Simulation summary

orthorhombic iron(II) bromide (space group Pnma) by r2SCAN+U+rVV10 -> largest site-resolved magnetic moment 3.62 μB, magnetisation μ0M 0.00 T, energy by which FM order is favored over the best competing order -21 meV per magnetic atom; vs measured: FeBr2 (P-3m1): saturation moment per atom = 1.416 μB (in a saturating field, 4.2 K, magnetization above the metamagnetic transition at 3.15 T); FeBr2 (hexagonal, P-3m1): ordered moment = 4.4 μB (for Fe, neutron diffraction)
cubic Rb2BaMgBr6 (space group Fm-3m) by r2SCAN+rVV10 -> calculated density 3.60 g/cc, formation energy ΔEcp relative to the most competing phases 97 meV/atom, cohesive energy 3.45 eV/atom
orthorhombic Sr2InBSe5 (space group Pmc2_1) by DFT (r2SCAN) -> calculated density 4.59 g/cc, formation energy ΔEcp relative to the most competing phases 45 meV/atom, cohesive energy 4.03 eV/atom
cubic BaMnVF6 (space group F-43m) by DFT (PBE) -> largest site-resolved magnetic moment 4.09 μB, magnetisation μ0M 0.16 T, energy by which FM order is favored over the best competing order -40.9 meV per magnetic atom
LuMgNi4 (space group F-43m) by DFT (r2SCAN) -> total magnetic moment per atom 0.00 μB per atom
rhombohedral RbScTiO4 (space group R-3) by r2SCAN+rVV10 -> E_form -3.24 eV/atom
rhombohedral Na2(N3)(OCN) (space group R3m) by DFT (r2SCAN) -> E_form -0.58 eV/atom
MnRuO4 (space group I41md), element: Mn by PBEsol+U+V (U and V by linear response) -> maximum atomic moment m_max within PBEsol+U+V 2.77 μB
trigonal Ta3WC2 (space group P3m1) by DFT (r2SCAN) -> calculated density 15.46 g/cc, formation energy ΔEcp relative to the most competing phases 62 meV/atom, cohesive energy 8.37 eV/atom, density of states at the Fermi energy 0.29 per eV per atom
trigonal LiMnTe2 (space group P3m1) by r2SCAN+rVV10 (remark: the magnetic order is undecided) -> largest site-resolved magnetic moment 4.19 μB, magnetisation μ0M 0.41 T, unsigned degree of spin polarisation at EF 44 %, energy by which FM order is favored over the best competing order 1 meV per magnetic atom
orthorhombic Ca2PN3 (space group Cmce) by HSE06, on the structure from r2SCAN, of the electrons alone, at long wavelengths -> refractive index from the HSE06 hybrid functional 2.125, HSE06 birefringence 0.045
tetragonal FePd2Pt (space group P4/mmm) by DFT (r2SCAN) -> calculated density 13.29 g/cc, formation energy ΔEcp relative to the most competing phases 3 meV/atom, cohesive energy 4.85 eV/atom, density of states at the Fermi energy 0.62 per eV per atom
LuNiAs (space group P63/mmc) by DFT (r2SCAN) -> calculated density 9.97 g/cc, formation energy ΔEcp relative to the most competing phases 32 meV/atom, cohesive energy 5.05 eV/atom, density of states at the Fermi energy 0.31 per eV per atom
trigonal Li5BeAsS2 (space group P3m1) by DFT (r2SCAN) -> calculated density 2.25 g/cc, formation energy ΔEcp relative to the most competing phases 43 meV/atom, cohesive energy 3.43 eV/atom
orthorhombic chromium diselenide (space group Pnnm) by DFT (r2SCAN) -> volume 19.6 Å3/atom
cubic Li2MgSi (space group F-43m) by DFT (PBE) -> volume 16.2 Å3/atom